First-principles data

Formula & Symmetry & System & Functional & Remark & Result & observed \\
\hline
Ba₂AuN₂ & C2/c & - & HSE06 hybrid DFT & - & calculated bandgap energy 0.00 eV & - \\
TbAgTe₂ & P4̄2₁m & (1 0 0) surface plane, 6.9 Å film & HISS & not the ground state & largest local spin magnetic moment μ_spin 6.038 μB & - \\
In₃As₂P & Cmc2₁ & - & SOGGA & doubtful: the gap is so narrow that the bands may be crossed or inverted & calculated bandgap energy 0.09 eV & In3As2P (alloy, F-43m): band gap 0.7 eV (0 K, transmission edge and photoluminescence) \\
Y₃GaSi₃ & Imm2 & (1 0 0) surface plane, 9.7 Å film & HISS & doubtful: it includes the strain energy of another functional's geometry & E_surf 1.29 J/m2 & - \\
Fr₂PdH₆ & Fm3̄m & neutral H interstitial, 36-atom cell & HSE06 hybrid DFT & - & maximum atomic displacement in the host lattice 0.001 Å & - \\
Zr₂Pd₃Te₁₀ & P1̄ & neutral antisite Pd on the Te sublattice (site 1 of 5), 30-atom cell & rVV10 & - & mean radial shift ⟨Δr⟩ of the defect's first neighbours (negative if inward) -0.044 Å; maximum atomic displacement in the host lattice 0.873 Å & - \\
In2Al2PAs3 & P3m1 & (11-20) surface, 10.3 Å film & HSE06 hybrid DFT & - & conduction band minimum below the vacuum level 3.61 eV & - \\
CaThI₆ & R3̄ & - & DFT (PBEsol) & - & calculated widest band gap in the vicinity of the Fermi level 3.026 eV; calculated energy of the lowest unoccupied state relative to the highest occupied state 3.026 eV & - \\
NaP & - & (001)-oriented slab, about 10 Å thick & DFT (PBEsol) & - & valence band maximum below the vacuum level 2.66 eV & - \\
Pt₃In₂ & P6₃/mmc & Ge on the Pt site, 1 in 24 & optB88-vdW & - & near-Fermi-level density of states (DOS, window half-width ≈ 0.4 eV) 0.285 states/eV per atom & - \\
Zr₆N₂O & Pnnm & (0 0 1) surface plane, 19.5 Å film & DFT (PBEsol) & - & vacuum work function 3.07 eV & - \\
Ti₄Nb₃ & P2₁/m & neutral Nb vacancy (site 2 of 3), 28-atom cell, Nb-rich & r2SCAN+D3(BJ)-ATM & - & formation energy 2.06 eV & - \\
Mn₂CrCGe & I4/mcm & (1 0 0) surface plane, 7.8 Å film & DFT (PBEsol) & - & near-Fermi-level density of states (DOS, window half-width ≈ 0.2 eV) 0.842 states/eV per atom; spin polarization near the Fermi level 10.06 %; largest local spin magnetic moment μ_spin 2.440 μB & - \\
SrPtCuAl₅ & Imm2 & neutral Al interstitial, 32-atom cell & optB88-vdW & - & near-Fermi-level density of states (DOS, window half-width ≈ 0.4 eV) 0.297 states/eV per atom & - \\
NbV5 & P-3m1 & (10-10) surface, 11.1 Å film & r2SCAN meta-GGA & - & E_surf 2.78 J/m2 & - \\
Co₂PtNi₃Al₆ & P2/m & (1 0 0) surface plane, 18.3 Å film & HSE06 hybrid DFT & - & near-Fermi-level density of states (DOS, window half-width ≈ 0.2 eV) 0.264 states/eV per atom; spin polarization near the Fermi level 4.18 %; largest local spin magnetic moment μ_spin 1.728 μB & - \\
BaCoTe2O8 & C2/m & - & DFT (PBEsol) & - & G_Hill 18.48 GPa; isotropic Young's modulus in the Voigt–Reuss–Hill (VRH) scheme 48.08 GPa; largest local spin magnetic moment μ_spin 2.446 μB; Voigt-Reuss-Hill Poisson ratio ν_VRH 0.300; longitudinal wave velocity of the polycrystalline aggregate 3.591 km s⁻¹; transverse acoustic velocity vT in polycrystalline form 1.918 km s⁻¹ & - \\
YRhZn & - & (101̄0)-oriented slab, about 12 Å thick (on the ordered crystal's own axes) & HISS+SOC & - & calculated bandgap energy 0.00 eV & - \\
chalcopyrite CuBS₂ & - & Zr on the Cu site, 1 in 10 & HSE06 hybrid DFT & doubtful: it includes the strain energy of another functional's geometry & substitution energy 2.55 eV & - \\
BaFeRhP2 & I-4m2 & - & MS1 & - & atomic volume 18.9 Å³ per atom & - \\
MnRuNiGa & F4̄3m & - & DFT (PBEsol) & - & near-Fermi-level density of states (DOS, window half-width ≈ 0.4 eV) 0.698 states/eV per atom; spin polarization near the Fermi level 53.25 %; largest local spin magnetic moment μ_spin 3.137 μB & - \\
KPO₂F₂ & Pnma & As on the P site, 1 in 4 & HSE06 hybrid DFT & - & length of lattice vector a 8.152 Å; lattice constant b 6.278 Å; c-axis lattice parameter 7.907 Å; doped-site bond distance d_avg, averaged over the 4 nearest neighbours 1.672 Å; change in average atomic volume 2.441 % & - \\
Cd₂Zn₅S₇ & Cm & - & r2SCAN50 & - & calculated widest band gap in the vicinity of the Fermi level 5.494 eV; calculated energy of the lowest unoccupied state relative to the highest occupied state 5.494 eV & - \\
Hf₃PtSe₈ & P3̄m1 & neutral antisite Pt on the Se sublattice (site 4 of 4), 48-atom cell, from the pure elements & rVV10 & - & formation energy 1.47 eV & - \\